Calculated properties

Compound  Symmetry  Functional  Result  experimental value
CsLu7S11  Cmce  r2SCAN+rVV10  theoretical electronic band gap 2.16 eV  -
cubic double perovskite Sr$_2$AlNbO$_6$  -  RPBE  low-frequency dielectric constant 35.1  static permittivity = 18.7 (polycrystal, 90 K, capacitance bridge)
PrPt  Pnma  DFT-PBEsol  cell parameter a 7.309 angstrom; lattice constant b 4.567 angstrom; lattice parameter c 5.685 angstrom  -
delafossite CuInO2  R-3m  B3LYP  theoretical direct gap E$_g$^dir 2.77 eV  -
UAs$_2$  P4/nmm  DFT (r2SCAN)  spin contribution to the U magnetic moment 1.91 Bohr magnetons  ordered moment = 1.6 μB (tetragonal, for U, neutron diffraction)
delta-AlO(OH)  Pmn2$_1$  r2SCANh  theoretical electronic band gap 7.87 eV  -
CaWO4  I41/a  PBE0  mean atomic volume 13.1 Å³/atom  volume = 13.04 Å³/atom (298 K, diffraction)
α-CdSO4  -  DFT (r2SCAN)  cell parameter a 6.579 angstrom; lattice constant b 4.710 angstrom  a = 6.558, b = 4.698, c = 4.719 Å (diffraction, on the paper's own axes)